PBEsol gives tetragonal Ga₅Mn₂Sc in I4/mmm, #139 (without spin polarization) a volume per atom of 14.5 Å³ per atom. r2SCAN gives Pt2NiAl3 in P4/mmm a volume per atom of 13.5 Å³ per atom. r2SCAN predicts that CsCl-type HfRu has a volume per atom of 16.8 Å³ per atom. In the lab, HfRu (Pm-3m) shows a volume of 16.90 Å³/atom (diffraction). HSE06 predicts that monoclinic CdHg₄PbSe₂Te₄ in C2, #5 has a volume per atom of 33.6 Å³ per atom. MACE-MPA-0 (machine-learned potential) predicts that monoclinic Al₆TaW in C2/m, #12 has a volume per atom of 14.8 Å³ per atom. r2SCAN gives LuNiGa5 in P4/mmm (+3% biaxial strain in the (001) plane) a volume per atom of 17.3 Å³ per atom. PBEsol predicts that tetragonal GeNiPtSi in P4mm, #99 has a volume per atom of 13.7 Å³ per atom. PBEsol gives rhombohedral F₆IrY in R3̄, #148 (remark: doubtful) a volume per atom of 16.5 Å³ per atom. r2SCAN predicts that tetragonal Cl₄I₂K₂Te in I4/m, #87 has a volume per atom of 34.7 Å³ per atom. r2SCAN+rVV10 predicts that rhombohedral As₂GeTe₄ in R3̄m, #166 (uniaxial strain ε = +1% along [112̄0]) has a volume per atom of 27.9 Å³ per atom. HSE06 predicts that hexagonal LiO in P6₃/mmc, #194 (uniaxial strain ε = +1.5% along [11̄00]) has a volume per atom of 8.1 Å³ per atom. When unstrained LiO (P63/mmc) is measured, the volume is 8.37 Å³/atom (diffraction). r2SCAN predicts that monoclinic ordered In₀.₅Ga₀.₅Sb₀.₇₅As₀.₂₅ in Pm, #6 has a volume per atom of 30.4 Å³ per atom. GFN1-xTB (tight binding) gives tetragonal ordered In₀.₆Al₀.₄P in P4/mmm, #123 a volume per atom of 20.0 Å³ per atom. HSE06 gives chalcopyrite As₂CdSn a volume per atom of 28.3 Å³ per atom. PET-MAD-S 1.6 (machine-learned potential) gives Ba2ZnTeO6 in R-3m a volume per atom of 14.1 Å³ per atom. PBEsol gives UIrSi in Pnma (+0.5% biaxial strain in the (001) plane) a volume per atom of 17.4 Å³ per atom. HSE06 predicts that Cd3Mg2Se4Te in R3m has a volume per atom of 29.2 Å³ per atom. PET-OMAD-S (machine-learned potential) gives rhombohedral InNTi₂ in R3m, #160 (under biaxial strain of -1.5% in the (112̄0) plane) a volume per atom of 13.8 Å³ per atom. LDA predicts that rhombohedral Ag₂S₃ in R3̄m, #166 has a volume per atom of 16.9 Å³ per atom. Stillinger-Weber (force field) gives wurtzite TeZn (under biaxial strain of -3% in the (112̄0) plane) a volume per atom of 27.4 Å³ per atom. As measured, unstrained TeZn (P63mc) has a volume of 27.59 Å³/atom (diffraction). MACE-MPA-0 (machine-learned potential) gives orthorhombic Cr₃N₄Ta₄W in Amm2, #38 a volume per atom of 11.4 Å³ per atom. PBEsol predicts that FeCu3 in I4/mmm has a volume per atom of 11.4 Å³ per atom. LDA+U predicts that rocksalt CuO has a volume per atom of 8.5 Å³ per atom. Measurements on CuO (C2/c) find a volume of 10.13 Å³/atom (diffraction). MACE-MPA-0 (machine-learned potential) gives cubic CuGaIn₄O₈ in F4̄3m, #216 a volume per atom of 13.2 Å³ per atom.